First-principles data

compound, space group, case, method, remark, calculated band gap [eV], measured
β-MoGe2, -, +1.5% [100] uniaxial strain, PBEsol, -, 0.00, "unstrained MoGe2 (phase not stated): band gap 0 eV (metallic, no gap)"
trigonal MgHgCdS3, P3m1, at the lattice parameters of MgHgZnS3, PBE0, -, 2.52, -
CrCu3, I4/mmm, -, PBEsol, not the ground state, 0.00, -
orthorhombic Sc2LiAgSe4, Ima2, -, PBEsol, -, 0.61, -
ZrTiGe, P-62m, at 15 GPa, PBEsol, -, 0.00, -
Al4N2PSb, R3m, -, OFR2, -, 0.00, -
monoclinic Mg4NiPtS8, C2/m, -0.8% [100] uniaxial strain, LDA, -, 0.00, -
Ta2TiSi3C6, P3m1, "+3% biaxial strain in the (11-20) plane, other dimensions held", HSE06, -, 0.00, -
V4AuAlGe2, P-6m2, -, PBEsol, -, 0.00, -
trigonal Ti3TaTl2C2, P3m1, at p = 3 GPa, HSE06, -, 0.00, -
cubic NbSb, P213, -, HSE06, -, 0.00, -
ilmenite-type ZnSnO3, R-3, -3% [0001] uniaxial strain, mBJ, -, 3.32, "unstrained ZnSnO3 (R-3): band gap 3.7 eV (powder, optical absorption)"
hexagonal Zr6IrSb2, P-62m, (0001) plane strained biaxially by +1.2%, r2SCAN, -, 0.00, -
tetragonal W3Si2, P4/mbm, (001) plane strained biaxially by -1%, r2SCAN, -, 0.00, -
tetragonal HgI, I4/mmm, (001) plane strained biaxially by -1%, HSE06+D3, -, 2.45, "HgI (I4/mmm): band gap 2.37 eV (at 300 K, by optical absorption, on a single crystal)"
triclinic Lu2ScAuO6, P-1, at the lattice parameters of Lu2ScCuO6, mBJ, -, 2.95, -
tetragonal Sc2Ti2CdSb, I4mm, -, r2SCAN+SOC, -, 0.00, -
tetragonal La5As4Bi, I4/mmm, "-3% [110] uniaxial strain, lateral dimensions fixed", v2-sregTM, -, 0.00, -
tetragonal IrPtNi4Al6, I4mm, -, OFR2, -, 0.00, -
rhombohedral SrBi2S4, R-3m, at the lattice parameters of CaBi2S4, LDA, -, 0.76, -
hexagonal MoCu3Co2, P-6m2, -, vdW-DF-C09, -, 0.00, -
Ca2BiPO6, Cmc21, -, PBEsol, -, 3.55, -
tetragonal BaAg2SnSe4, I-42m, -, HSE06, -, 0.70, "BaAg2SnSe4 (I222): band gap 1.42 eV (298 K, diffuse reflectance)"
OsO4, I-42m, at 2 GPa, rev-vdW-DF2, -, 2.82, -
monoclinic C5H10N2Se2, C2/c, -, r2SCANh, -, 3.57, -
body-centered cubic K, -, -, PBEsol, -, 0.00, "band gap 0 eV (bcc, a metal, no gap)"
tetragonal LiCdBN2, I-4m2, at the lattice parameters of LiMgBN2, r2SCAN+rVV10, -, 1.75, -
Si4H8N2S2, C2/c, "-3% biaxial strain in the (100) plane, other dimensions held", rVV10, -, 2.80, -
rhombohedral MnCr2SiSe6, R3, -, HSE06, -, 0.74, -
cubic Pb2SnTiO6, Fm-3m, (001) plane strained biaxially by +1.5%, HSE06, -, 3.49, -
monoclinic Au3Ni4, C2/m, -, mBEEF, -, 0.00, -
trigonal BaFeTeO6, P312, -, HSE06, -, 2.96, -